## NiCu7 (Cmmm, no. 65)
DFT (LDA) results
DOS within ~0.2 eV of E_F: 0.353 states/eV per atom

## tungsten(IV) telluride (WTe2), two-dimensional (2D) nanosheet
DFT-HSE06 results
E_vac − E_CBM: 3.49 eV

## ordered Si0.5Ge0.5 (P3m1, no. 156)
DFT (LDA) results
cell volume per atom: 20.6 Å³ per atom

## KTi2TaO6 (P4mm, no. 99), at a pressure of 15 GPa
DFT-r2SCAN results
remark: not the ground state
computed bandgap energy: 0.00 eV

## Cd5BeS3Se3 (P3m1, no. 156)
MACE-MPA-0 (machine-learned potential) results
remark: without LO-TO splitting
maximum zone-center phonon frequency (no LO-TO splitting): 530 cm⁻¹

## HfZrTi2O8 (C222, no. 21), +1.5% (001) biaxial strain, out-of-plane dimension fixed
DFT-PBEsol results
computed bandgap energy: 2.22 eV

## Hf2TiSiO8 (I-4m2, no. 119), (001) biaxial strain, ε = -1%
PET-OMat-S+D3(BJ) (machine-learned potential) results
strain energy: 2.807 meV per atom
avg. in-plane stress (+ = tension): -3.974 GPa

## TaWC2 (P3m1)
DFT-r2SCAN results
formation energy from the elements: 0.22 eV per atom

## Ta2TiMoS8 (Pmm2, no. 25)
DFT (LDA) results
remark: doubtful: it includes the strain energy of another functional's geometry
formation energy from the elements: -1.17 eV per atom

## Hf4SnGeSi2O16 (P-4m2, no. 115)
DFT-PBE results
cell volume per atom: 11.8 Å³ per atom

## cubic PbVO3 (Pm-3m)
PET-OMat-S (machine-learned potential) results
cell volume per atom: 12.2 Å³ per atom
measured: PbVO3 (P4mm): volume 13.45 Å³/atom (90 K, diffraction)

## K2TaSbO6 (P4/mmm, no. 123)
HSE06@PBE results
computed smallest direct gap: 3.135 eV